Calculated properties

Task: estimate the PBE0 result for tetragonal BaTiO3 [P4mm].
Answer: theoretical lowest direct bandgap 4.191 eV
Experimentally, it has a smallest direct gap of 3.13 eV (tetragonal, single crystal, 298 K, from k^2 extrapolation, optical absorption edge).

Q: What does r2SCAN give for ScInAl2N4 [P3m1] (P = 4.5 GPa)?
A: The theoretical lowest direct bandgap is 2.033 eV.

Task: estimate the AM05 result for AgLi3H8N4 [I-4] (+1.5% (001) biaxial strain).
Answer: theoretical lowest direct bandgap 2.060 eV

Task: estimate the PBEsol result for BaHfTi2O7 [Imma] (P = 8 GPa).
Answer: theoretical lowest direct bandgap 2.618 eV

Q: What does PBE+D3(BJ) give for Ga3P2As [P3m1] (applied [11-20]–[0001] shear of +1.5%)?
A: The theoretical lowest direct bandgap is 1.295 eV.

Q: What does PBE0@PBE give for zinc-blende BeS [F-43m] (-2% uniaxial strain along [001])?
A: The theoretical lowest direct bandgap is 7.477 eV.

Task: estimate the WC result for a 2D sheet of SnGeSSe3.
Answer: theoretical lowest direct bandgap 0.473 eV

Q: What does GW (G0W0@PBE) give for PbCO3 [R3m]?
A: The theoretical lowest direct bandgap is 4.554 eV.
Experiment gives PbCO3 (Pnma) a band gap of 4.4 eV.

Q: What does GLLB-SC give for cubic perovskite BaZrO3 (-0.75% (001) biaxial strain)?
A: The theoretical lowest direct bandgap is 6.297 eV.
As measured, unstrained BaZrO3 (cubic perovskite, Pm-3m) has a smallest direct gap of 4.86 eV (UV-visible transmittance).

Task: estimate the PBEsol result for wurtzite MgS (+0.8% (0001) biaxial strain).
Answer: theoretical lowest direct bandgap 3.216 eV

Task: estimate the LDA result for Ga2AlAs3 [Imm2] (+1% (001) biaxial strain).
Answer: theoretical lowest direct bandgap 0.790 eV

Task: estimate the HSE06@PBE result for ordered Mg0.5Zn0.5Cl2 [P-4m2] (uniaxially strained by +2% along [110]).
Answer: theoretical lowest direct bandgap 5.599 eV